DFT results

r2SCAN run on Zr3O (R-3c) finished: magnetic moment per atom = 0.00 μB/atom
r2SCAN+rVV10 run on ThZnGe2 (I4/mmm) finished: formation enthalpy = -0.57 eV/atom
r2SCAN+U run on monoclinic TlBa2FeO5 (C2/c, no. 15) finished: atomic volume = 16.8 Å^3/atom
linear response in r2SCAN run on AlB2-type vanadium diboride (P6/mmm, no. 191) finished: electron-phonon coupling constant λ (r2SCAN) = 0.32
r2SCAN run on NiAuIn4 (P4/mmm) finished: computed E_gap = 0.00 eV
PBEsol run on La3S4 (I-43d) finished: electrical resistivity due to phonon scattering at 300 K along the least resistive direction = 238.29 μΩ cm, ratio of the resistivity along the least conductive direction to that along the most conductive = 1.00, phonon-limited electrical resistivity at 77 K from the Ziman formula = 40.51 μΩ cm, temperature coefficient of the phonon-limited resistivity at 300 K = 0.358 % per K, Drude transport lifetime τtr at T = 300 K = 4.2 fs, plasma frequency (PBEsol) = 2.22 eV
r2SCAN run on rhombohedral Ti3Ni2Zn3 (R-3m, no. 166) finished: magnetic moment per atom = 0.00 μB/atom
HSE06 run on PaCF (C2/m) finished: computed E_gap = 0.00 eV
the Bethe-Salpeter equation for an X-ray absorption spectrum (on r2SCAN's bands) run on NOBr (P21/c) finished: N K-edge XANES first-peak cross section (BSE) = 13.72 Mb
ensemble Monte Carlo (on r2SCAN's valleys corrected by HSE06, with an input set by hand) run on monoclinic Cu2SiSe3 (Cc, no. 9), bands: hse06, direction: fastest, kelvin: 300, field: 20, length: 50, height: 0.75 (remark: with an input chosen by hand, with imaginary phonons left out) finished: mean electron velocity over the first 50 nm of travel (E = 20 kV/cm) = 1.65 10⁷ cm/s, Monte Carlo electron mobility along the field = 2700 cm2/V·s
r2SCAN run on triclinic LiNb2O5 (P1, no. 1) finished: formation enthalpy = -2.75 eV/atom
r2SCAN run on monoclinic ordered ZnGeAs0.5P1.5(11-1) surface (C2, no. 5) finished: E_surf = 0.83 J/m^2
Boltzmann equation in r2SCAN+U run on orthorhombic LiMnVO4 (Cmcm, no. 63) finished: off-diagonal share of the phonon thermal conductivity at 300 K in an r2SCAN+U BTE calculation = 6.80 %, average frequency-normalised phonon broadening at 300 K from r2SCAN+U Boltzmann transport calculations = 4.21 %
r2SCAN run on CuAu-ordered In0.5Ga0.5Sb finished: G = 27 GPa, modulus of elasticity = 69 GPa
r2SCAN run on Hf2PdSb3 (P-4m2) finished: atomic volume = 22.1 Å^3/atom
r2SCAN run on trigonal PtTe5(01-12) surface (P-3m1, no. 164) (remark: perhaps lowered by a distortion) finished: E_surf = 0.27 J/m^2
r2SCAN run on orthorhombic HfTi2N2 (Immm, no. 71) finished: r2SCAN superconducting coherence length in the clean limit = 1636 nm, defect-free London length λL = 56 nm, twice the first moment of the Eliashberg function α²F(ω) in r2SCAN = 709 meV², Allen-Dynes logarithmic average frequency ωln calculated with the r2SCAN functional = 32.3 meV
Boltzmann equation in r2SCAN, with Ba's mass set to 87.6 run on BaTe3O8 (C2/c), temperature: 300, mass of: Ba, mass: 87.6 finished: wave-like tunneling fraction of the lattice thermal conductivity at 300 K from the Boltzmann transport equation in r2SCAN with the mass of one element altered = 8.28 %, relative weight of four-phonon processes in the scattering of heat-conducting phonons at 300 K after changing the mass of one atomic species (r2SCAN Boltzmann transport) = 5.9 %, κ-weighted median phonon MFP at 300 K with mass substitution on one element (Boltzmann transport, r2SCAN meta-GGA) = 30.1 nm, κph,a (300 K, r2SCAN BTE, modified mass for one atomic species) = 2.94 W m⁻¹ K⁻¹, b-axis lattice thermal conductivity at 300 K (BTE, r2SCAN) with the atomic mass of one element changed = 2.22 W m⁻¹ K⁻¹, κph ∥ c (300 K, phonon BTE, DFT-r2SCAN, modified mass for one element) = 4.79 W m⁻¹ K⁻¹
optB86b-vdW run on Mg2In2S5 (P-3m1) finished: magnetic moment per atom = 0.00 μB/atom
r2SCAN run on Sc3TiN4 (R-3m) finished: atomic volume = 10.8 Å^3/atom
r2SCAN+U, with HSE06's ε∞ run on tetragonal SrV4O9 (P4/n, no. 85) finished: top of the phonon spectrum at Γ with the LO–TO correction applied = 1082 cm^-1, highest principal index of refraction = 1.88
Boltzmann equation in the hybrid HSE06 run on CuGaSnS4 (I-4) finished: wave-like tunneling fraction of κL at 300 K from the Boltzmann transport equation with HSE06 = 1.00 %, lattice thermal conductivity anisotropy ratio κ_max/κ_min at 300 K (BTE, HSE06) = 1.39, HSE06-BTE phonon thermal conductivity at 300 K, minimised over all directions = 8.50 W m⁻¹ K⁻¹, mean frequency-normalised phonon linewidth at 300 K from HSE06 Boltzmann transport = 1.70 %, κl,avg (HSE06, T = 300 K) = 9.61 W m⁻¹ K⁻¹
r2SCAN+rVV10 run on antiperovskite Nd3InC finished: atomic volume = 26.7 Å^3/atom [experiment: volume 26.01 Å³/atom (diffraction)]
r2SCAN run on monoclinic K2VS2F (P2/m, no. 10), temperature: 300 finished: four-phonon scattering fraction for heat-carrying modes at 300 K from the Boltzmann transport equation with r2SCAN = 24.3 %, phonon MFP at 50% of cumulative κL at 300 K from the Boltzmann transport equation with r2SCAN = 2.3 nm